{"compound": "SnInAg2Ba", "space_group": "I-4m2, tetragonal", "method": "PBEsol", "elastic stiffness c33 [GPa]": 75.07, "elastic stiffness c44 [GPa]": 26.89, "Drude plasma energy ħω_p averaged over directions [eV]": 5.233, "in-plane Drude plasma frequency [eV]": 5.849, "free-carrier plasma energy in the c direction [eV]": 3.705, "product of resistivity and electron mean free path, averaged over directions [10⁻¹⁶ Ω m²]": 13.39}
{"compound": "Ni4RhTa", "space_group": "F-43m, cubic", "system": "(001) biaxial strain, ε = -0.75%", "method": "SevenNet-0 (machine-learned potential)", "atomic volume [Å3/atom]": 12.2}
{"compound": "Al2Pt2Ir", "space_group": "P-3m1, trigonal", "method": "vdW-DF3-opt1", "heat of formation [eV per atom]": -0.76}
{"compound": "Sr2GaO4", "space_group": "I4/mmm", "method": "r²SCAN", "remark": "without LO-TO splitting", "highest Γ-point phonon frequency [cm-1]": 616}
{"compound": "ZrHf2S4Te2", "space_group": "P3m1, trigonal", "method": "optB88-vdW", "atomic volume [Å3/atom]": 25.1}
{"compound": "L12 Pd3Cr", "method": "r²SCAN", "DOS within ~0.4 eV of E_F [states/eV per atom]": 1.108, "largest single-site spin moment (m_max) [μ_B]": 3.573}
{"compound": "In4SiGeS2Te4", "space_group": "Amm2", "method": "PET-OMAD-S (machine-learned potential)", "remark": "doubtful: the cell and its end members may not have kept one structure", "ΔH_mix relative to In2GeSTe2 (I4mm) and In2SiSTe2 (I4mm) [meV/atom]": 2.895}
{"compound": "ZrZn7", "space_group": "Fm-3m", "method": "HSEsol", "remark": "without LO-TO splitting", "highest Γ-point phonon frequency [cm-1]": 241}
{"compound": "Zr3Zn2In", "space_group": "P4/mmm", "method": "PBEsol", "atomic volume [Å3/atom]": 18.9}
{"compound": "CrCdF6", "space_group": "R-3, rhombohedral", "method": "r²SCAN", "net spin moment [μB per atom]": 0.25}
{"compound": "In5AlNi2Co4", "space_group": "I4/mmm, tetragonal", "method": "HSEsol", "atomic volume [Å3/atom]": 13.8}
{"compound": "CdAuAgGeTe4", "space_group": "I-4, tetragonal", "method": "HSE06", "remark": "doubtful: it includes the strain energy of another functional's geometry", "heat of formation [eV per atom]": -0.24}
{"compound": "MnCoB", "space_group": "Ima2", "method": "r2SCAN+rVV10", "net spin moment [μB per atom]": 1.35}
{"compound": "Sc2CaO4", "space_group": "Fd-3m, cubic", "method": "MS1", "heat of formation [eV per atom]": -3.55}
{"compound": "GaIn3Sb4", "space_group": "Pmm2, orthorhombic", "method": "mTASK", "calculated min. direct gap [eV]": 0.260}
{"compound": "TiLi", "space_group": "P4/nmm", "method": "PBEsol+DMFT", "calculated bandgap energy [eV]": 0.00}
{"compound": "SnPtLa", "space_group": "P-6m2, hexagonal", "system": "-3.6% biaxial strain parallel to (11-20), zero out-of-plane strain", "method": "HSEsol", "DOS within ~0.2 eV of E_F [states/eV per atom]": 0.317, "avg. Fermi velocity v_F [10⁵ m/s]": 6.086, "E_strain [meV/atom]": 42.75, "mean in-plane stress σ_∥ (positive = tensile) [GPa]": -8.763}
{"compound": "Au2BaP2", "space_group": "P21/m, monoclinic", "method": "r²SCAN", "remark": "doubtful: this method may have relaxed the cell to another structure than the given one", "DOS within ~0.2 eV of E_F [states/eV per atom]": 0.413}
{"compound": "Mg2HgZnTeS3", "space_group": "Cm", "method": "r2SCAN+rVV10", "remark": "doubtful: it includes the strain energy of another functional's geometry", "heat of formation [eV per atom]": -1.00}
{"compound": "MnP-type NiSi", "system": "uniaxially strained by +2% along [100]", "method": "PBEsol", "atomic volume [Å3/atom]": 11.9, "measured": "unstrained NiSi (Pnma): volume 12.15 Å³/atom (diffraction)"}
{"compound": "AlMn3", "space_group": "Fm-3m, cubic", "method": "SevenNet-0 (machine-learned potential)", "remark": "not the ground state", "lowest optical phonon frequency at Γ (imaginary shown as negative) [cm-1]": 86.50}
{"compound": "SnS2", "space_group": "R-3m", "system": "+1.6% biaxial strain in the (0001) plane, other dimensions held", "method": "HSE06+D3(BJ)", "calculated min. direct gap [eV]": 2.519, "E_strain [meV/atom]": 6.167, "mean in-plane stress σ_∥ (positive = tensile) [GPa]": 2.739, "measured": "unstrained SnS2 (P-3m1): smallest direct gap 2.88 eV (optical measurement)"}
{"compound": "InSc2O", "space_group": "R-3m, rhombohedral", "method": "HSE06", "DOS within ~0.2 eV of E_F [states/eV per atom]": 0.233, "avg. Fermi velocity v_F [10⁵ m/s]": 6.205, "Voigt–Reuss–Hill shear modulus [GPa]": 75.03, "Hill Young's modulus E_H [GPa]": 182.8, "elastic stiffness c11 [GPa]": 214.1, "elastic stiffness c12 [GPa]": 51.61}
{"compound": "In2Al2As3Sb", "space_group": "R3m", "method": "PET-OMat-S (machine-learned potential)", "elastic stiffness c44 [GPa]": 22.32, "ν_H": 0.287, "H_V (empirical estimate) [GPa]": 3.825, "polycrystalline P-wave velocity [km s⁻¹]": 4.256, "transverse elastic wave velocity in the polycrystal [km s⁻¹]": 2.327, "Debye temperature from elastic constants [K]": 254.5}